With r2SCAN with spin–orbit coupling, we obtain for BaLaAuTe3 (#63) (remark: The undoped crystal's own electrons and holes change the coefficient by 10 μV/K or more up to 10¹⁸ per cm³ at 900 K, and the second set's often at heavier doping and lower temperature too. Those values hang on the gap, and on giving electrons and holes the same relaxation time. r2SCAN usually makes a gap too narrow. HSE06 gives these bands a gap of 1.17 eV) an intrinsic Saa(600 K) of 31 μV K⁻¹, an intrinsic Saa(900 K) of -73 μV K⁻¹, an undoped thermopower at 600 K with ∇T along b of 168 μV K⁻¹, an undoped thermopower at 900 K with ∇T along b of 93 μV K⁻¹, an intrinsic Scc(600 K) of 287 μV K⁻¹ and an intrinsic Scc(900 K) of 227 μV K⁻¹.
With r2SCAN+rVV10, we obtain for Ti(N3)Cl3 (titanium azide trichloride) (#2) a first moment of the normalized titanium partial phonon density of states of 273 cm^-1, a first moment of the normalized nitrogen partial phonon density of states of 648 cm^-1 and a first moment of the normalized chlorine partial phonon density of states of 180 cm^-1.
With r2SCAN+rVV10, we obtain for BaSr2Te3 (#71) (remark: without LO-TO splitting) a maximum zone-center phonon frequency (no LO-TO splitting) of 128 cm^-1.
Calculations on ZrSnSeS3 (Pmn21) (at 300 K) with r2SCAN+rVV10 yield a cubic-to-harmonic force ratio in percent at classical thermal displacements of 18, a percentage contribution of four-phonon processes to the scattering of heat-carrying phonons of 13 and an off-diagonal contribution to lattice thermal conductivity in percent of 7.
Calculations on MgHgCd2Se4 (#121) with r2SCAN+rVV10 yield a first moment of the normalized magnesium partial phonon density of states of 249 cm^-1, a first moment of the normalized mercury partial phonon density of states of 58 cm^-1, a first moment of the normalized cadmium partial phonon density of states of 99 cm^-1 and a first moment of the normalized selenium partial phonon density of states of 145 cm^-1.
Calculations on Cu2NiSiO5 (#12) (at T = 600 K) with r2SCAN+U yield a cutoff frequency for 50% of the phonon heat transport of 60 cm^-1 and a cutoff frequency for 90% of the phonon heat transport of 202 cm^-1.
With r²SCAN, we obtain for Cu2ScGaO4 (P-3m1) a minimum copper–oxygen bond distance d_min of 1.83 Å, a minimum gallium–oxygen bond distance d_min of 2.03 Å and a minimum scandium–oxygen bond distance d_min of 2.08 Å.
In the lab, Sr3(PO4)2 (R-3m) shows a highest zone-centre phonon of 1071 cm⁻¹ (powder, Raman). Calculations on α-Sr3(PO4)2 (R-3m) with r²SCAN (remark: without LO-TO splitting) yield a maximum zone-center phonon frequency (no LO-TO splitting) of 1070 cm^-1.
With r2SCAN with spin–orbit coupling, we obtain for stephanite (Ag5SbS4) (remark: The undoped crystal's own electrons and holes change the coefficient by 10 μV/K or more up to 10¹⁸ per cm³ at 900 K, and the second set's often at heavier doping and lower temperature too. Those values hang on the gap, and on giving electrons and holes the same relaxation time. r2SCAN usually makes a gap too narrow. HSE06 gives these bands a gap of 1.54 eV) an intrinsic electrical conductivity in the a direction divided by the relaxation time at 600 K of 0.00052 ×10¹⁸ per Ω m s, an intrinsic electrical conductivity in the a direction divided by the relaxation time at 900 K of 0.022 ×10¹⁸ per Ω m s, a σb/τ (undoped, 600 K) of 0.00025 ×10¹⁸ per Ω m s, a σb/τ (undoped, 900 K) of 0.012 ×10¹⁸ per Ω m s, a ratio of c-axis electrical conductivity to relaxation time at 600 K without doping of 0.00044 ×10¹⁸ per Ω m s and a ratio of c-axis electrical conductivity to relaxation time at 900 K without doping of 0.019 ×10¹⁸ per Ω m s.
With r2SCAN with spin–orbit coupling, we obtain for n-type carriers in CdSnSbP (#24) (remark: The undoped crystal's own electrons and holes change the coefficient by 10 μV/K or more up to 10¹⁸ per cm³ at 600 K and up to 10¹⁹ at 900 K, and the second set's often at heavier doping and lower temperature too. Those values hang on the gap, and on giving electrons and holes the same relaxation time. r2SCAN usually makes a gap too narrow. HSE06 gives these bands a gap of 0.28 eV) a largest ratio of power factor to scattering time at 600 K with a thermopower of at least 100 μV/K in magnitude of 9.3 ×10¹⁰ W/(m K² s).
Calculations on free holes in CuHg2GaSe4 (#121) with r2SCAN with spin–orbit coupling (remark: The undoped crystal's own electrons and holes change the coefficient by 10 μV/K or more up to 10¹⁹ per cm³ at 300 K, up to 10²⁰ at 600 K and up to 10²⁰ at 900 K, and the second set's often at heavier doping and lower temperature too. Those values, of which some even have their sign reversed, hang on the gap, and on giving electrons and holes the same relaxation time. r2SCAN can close a real gap) yield a maximum S²σ/τ at 300 K of 12 ×10¹⁰ W/(m K² s), a maximum S²σ/τ at 600 K of 35 ×10¹⁰ W/(m K² s) and a maximum S²σ/τ at 900 K of 53 ×10¹⁰ W/(m K² s).
With HSE06 with spin–orbit coupling, we obtain for n-type carriers in layered LiRhO2 (#166) a Seebeck coefficient α for a doping density of 1e+18/cm³ at 600 K of -759 μV K⁻¹, a Seebeck coefficient α for a doping density of 1e+19/cm³ at 600 K of -561 μV K⁻¹, a Seebeck coefficient α for a doping density of 1e+20/cm³ at 600 K of -364 μV K⁻¹ and a Seebeck coefficient α for a doping density of 1e+21/cm³ at 600 K of -178 μV K⁻¹.
With r²SCAN, we obtain for Cu2MgSiSe3S (#8) (remark: signs depend on the cell's orientation) a d11 coefficient of -0.3 pC/N, a d12 coefficient of 0.0 pC/N, a d13 coefficient of 0.3 pC/N, a d15 coefficient of -2.2 pC/N, a d24 coefficient of 4.1 pC/N and a d26 coefficient of 1.5 pC/N.
Calculations on In4Sb3Se (I-42m) with PBEsol with spin–orbit coupling yield an unscreened plasma energy ħω_pl of 2.9 eV, an RMS Fermi speed of 0.66 ×10⁶ m/s, a N(EF) for both spins of 0.26 per eV per atom, a dimensionless electron–phonon coupling (EPC) strength λ of 0.38, a transport e-ph coupling strength (λtr) of 0.38 and a λtr-weighted median phonon energy of 4.9 meV.
With r²SCAN, we obtain for SrAg2SiS4 (I222) a minimum silicon–sulfur bond distance d_min of 2.13 Å, a minimum silver–sulfur bond distance d_min of 2.51 Å and a minimum strontium–sulfur bond distance d_min of 3.15 Å.
Calculations on NaNO2 (sodium nitrite) (#44) with r²SCAN yield an electron Fröhlich parameter αe of 7.45 and a ⟨ħω_LO⟩ of 42 meV.
Calculations on W2MoSe6 (#156) with r2SCAN+rVV10 yield a ΔHf of -0.65 eV atom⁻¹.
With r2SCAN+U and HSE06, we obtain for Mn2FeWO6 (#1) (remark: signs depend on the cell's orientation) an e11 coefficient of -0.22 C/m2, an e12 coefficient of 0.58 C/m2, an e13 coefficient of -0.02 C/m2, an e14 coefficient of 0.63 C/m2, an e15 coefficient of -0.50 C/m2 and an e16 coefficient of 0.35 C/m2.
Calculations on Bi2GeO5 (Cmc21) with r²SCAN (remark: signs depend on the cell's orientation) yield an optical-phonon contribution to the Pockels tensor element r23 of 8.30 pm/V, an optical-phonon contribution to the Pockels tensor element r42 of 6.41 pm/V, an optical-phonon contribution to the Pockels tensor element r33 of 4.57 pm/V, an optical-phonon contribution to the Pockels tensor element r13 of 3.60 pm/V and an optical-phonon contribution to the Pockels tensor element r51 of 1.88 pm/V.
With HSE06 with spin–orbit coupling, we obtain for n-type carriers in Mg2Al2Se5 (#164) a Seebeck coefficient α for a doping density of 1e+18/cm³ at 300 K of -296 μV K⁻¹, a Seebeck coefficient α for a doping density of 1e+19/cm³ at 300 K of -126 μV K⁻¹, a Seebeck coefficient α for a doping density of 1e+20/cm³ at 300 K of -86 μV K⁻¹ and a Seebeck coefficient α for a doping density of 1e+21/cm³ at 300 K of -48 μV K⁻¹.
With r²SCAN, we obtain for Zr3Cu (P4/mmm) (at 300 K) a cubic-to-harmonic force ratio in percent at classical thermal displacements of 16, a percentage contribution of four-phonon processes to the scattering of heat-carrying phonons of 11 and an off-diagonal contribution to lattice thermal conductivity in percent of 8.
With HSE06 with spin–orbit coupling, we obtain for holes in Sr2Ca2P2O (I4/mmm) a maximum S²σ/τ at 300 K of 14 ×10¹⁰ W/(m K² s), a maximum S²σ/τ at 600 K of 32 ×10¹⁰ W/(m K² s) and a maximum S²σ/τ at 900 K of 46 ×10¹⁰ W/(m K² s).
Calculations on CaGa2Al2 (#139) with r²SCAN yield a (1/ρ)(dρ/dT) at 300 K of 0.37 % per K, a ρ(77 K) of 4.0 uOhm cm, a resistivity of a 8 nm nanowire along the most favorable of the three axes at 300 K of 34 uOhm cm, a current-weighted electron mean free path at 300 K of 8.3 nm, a Drude relaxation time at 300 K of 9.2 fs and an electronic thermal conductivity from the Wiedemann–Franz law at 300 K of 30 W/(m K).
With r2SCAN+rVV10, we obtain for LaHBr2 (#194) an upper limit of the phonon spectrum of 1124 cm^-1, a frequency of the highest longitudinal optical (LO) mode at the Γ point of 1124 cm^-1, a first moment of the normalized phonon density of states of 322 cm^-1, a Debye temperature from the mean lattice vibrational frequency of 619 K, a widest phononic band gap of 540 cm^-1 and an energy of zero-point lattice vibrations of 60.0 meV atom⁻¹.